r2SCAN+rVV10 run on Cr₃Ni₅ [#65], neutral Cr vacancy (next to 4 Cr and 8 Ni), 32 atoms per supercell (remark: doubtful) finished: DOS within ~0.4 eV of EF = 1.072 states/eV per atom, spin polarization near the Fermi level = 36.97 %, net spin magnetization integrated over the cell = 22.53 μ_B, maximum spin magnetic moment on a single atom = 2.837 μ_B
OFR2 run on HfZrC [#156], O at the C position, 1/9 substitution finished: DOS within ~0.4 eV of EF = 0.767 states/eV per atom
PBEsol+U run on (110) RbLiZnO₂ surface [#12], 12.7 Å thick film (remark: doubtful: it includes the strain energy of another functional's geometry) finished: γ_surf = 0.87 J/m^2
HSE12s run on (11-20) VHfNbC₃ surface [#156], 7.8 Å thick film finished: DOS within ~0.2 eV of EF = 0.248 states/eV per atom
PBEsol run on Au2Ag8Zn, (001) film, about 12 Å thick (on the ordered crystal's own axes), with Mg for the outermost Ag finished: average nearest-neighbor distance ⟨dNN⟩ = 2.774 Å, separation of the outermost nuclei along the surface normal = 11.56 Å, substituent–host NN distance in the slab = 2.744 Å
r2SCAN-L run on In₃Al₅N₈ [#8], Sc at the In position (site 3 of 3), 1/9 substitution finished: calculated widest DOS gap near the Fermi level EF = 2.107 eV, calculated E_LUMO − E_HOMO = 2.107 eV
r2SCAN run on (110) Ba₂IrO₆ surface [#225], 8.6 Å thick film finished: γ_surf = 0.46 J/m^2
PBEsol run on (001) BaAuGe₂ surface [#63], 11.2 Å thick film finished: calculated VBM–CBM gap = 0.00 eV
PBEsol run on BaTa2O6 [C2/m] finished: electron effective mass m* = 1.05 m₀
PBEsol run on RbTlAu₂I₄ [#23] finished: lowest zone-centre optic mode frequency (negative when imaginary) = 21.26 cm⁻¹
r2SCAN run on SrLaAuSTe₂ [#63] finished: calculated E_LUMO − E_HOMO = 1.090 eV
MACE-MPA-0 (machine-learned potential) run on Co5Cu [P-6m2], (11-20) surface, 6.2 Å film finished: γ_surf = 2.39 J/m^2
PBEsol run on Ga₇P₃As₃Sb [#160], Al at the Ga position (site 5 of 7), 1/21 substitution (remark: doubtful: it relaxed to a cell whose proportions differ from the given one's by over 8%) finished: substitution energy = -0.30 eV
AM05 run on (11-20) InBi surface [#187], 5.1 Å thick film (remark: doubtful) finished: DOS within ~0.2 eV of EF = 0.545 states/eV per atom
HSE06 run on AuAsTe [#14] finished: calculated VBM–CBM gap = 0.00 eV
r2SCAN run on Mg₃Y₃Au₂Al [#157], Ca at the Mg position, 1/9 substitution finished: average distance from the dopant site to its 12 nearest neighbors = 3.314 Å, change in average atomic volume = 2.101 %
HSE06 run on Cd₄S₃Te [#8] finished: calculated Eg (direct) = 1.284 eV
r2SCAN run on BaSr₂Cu [#160], Sc at the Sr position (site 1 of 2), 1/14 substitution finished: DOS within ~0.4 eV of EF = 1.059 states/eV per atom
HSE03 run on (001) Ta₂WC₃ surface [#139], 13.2 Å thick film (remark: doubtful: it includes the strain energy of another functional's geometry) finished: γ_surf = 1.37 J/m^2
PBEsol run on VNi₃, (10-10) film, thickness ~8 Å, Pd replacing the outermost Ni atoms finished: average nearest-neighbor distance ⟨dNN⟩ = 2.396 Å, separation of the outermost nuclei along the surface normal = 7.378 Å, substituent–host NN distance in the slab = 2.481 Å
vdW-DF3-opt1 run on Sr₂Cu₃O₅ [#65], N at the O position (site 2 of 3), 1/20 substitution finished: DOS within ~0.4 eV of EF = 0.316 states/eV per atom
optB88-vdW run on Rb2Mn3Se4 [Ibam], neutral Mn interstitial, 36-atom cell (remark: not the ground state) finished: net spin magnetization integrated over the cell = 63 μ_B, maximum spin magnetic moment on a single atom = 4.492 μ_B
HSE06 run on Y5Ag [P4/mmm] finished: DOS within ~0.4 eV of EF = 1.236 states/eV per atom
r2SCAN run on Cu₂Hg₄Al₂Te₃Se₅ [#6] finished: energy of mixing ΔE_mix (reference states: CuHg₂AlTe₄ and CuHg₂AlSe₄, both in space group Pmn21) = 21.69 meV per atom
HSE06 run on ScZn2Ga2 [I4/mmm], (100) surface, 7.8 Å film (remark: doubtful) finished: DOS within ~0.2 eV of EF = 0.407 states/eV per atom
PBEsol+DMFT run on CrN [#87], W at the Cr position, 1/12 substitution finished: largest screened d-shell local moment in the paramagnetic phase = 0.392 μ_B, largest instantaneous d-shell moment m_inst = 1.962 μ_B
M05 run on RbCl [#160] finished: calculated widest DOS gap near the Fermi level EF = 6.741 eV, calculated E_LUMO − E_HOMO = 6.741 eV [lab value: RbCl (Fm-3m): band gap = 8.3 eV]
MACE-MPA-0 (machine-learned potential) run on Au₂AgZn₄ [#166] finished: E_f = -0.16 eV/atom
PBEsol run on Mg4La2PtPd [Amm2], (010) surface, 10.7 Å film finished: work function = 3.28 eV
optB88-vdW run on CsAgCl₂, (001) film, thickness ~11 Å, Au replacing the outermost Ag atoms finished: calculated Eg (direct) = 1.580 eV
HSEsol run on Cr₄AuGaC₂ [#187], Se at the C position, 1/8 substitution finished: net spin magnetization integrated over the cell = 34.96 μ_B, maximum spin magnetic moment on a single atom = 2.957 μ_B
r2SCAN+D3(BJ)-ATM run on AgCNS [#58] finished: calculated widest DOS gap near the Fermi level EF = 2.588 eV, calculated E_LUMO − E_HOMO = 2.588 eV [lab value: AgCNS (C2/c): band gap = 3.4 eV (powder, nanostructure, diffuse reflectance)]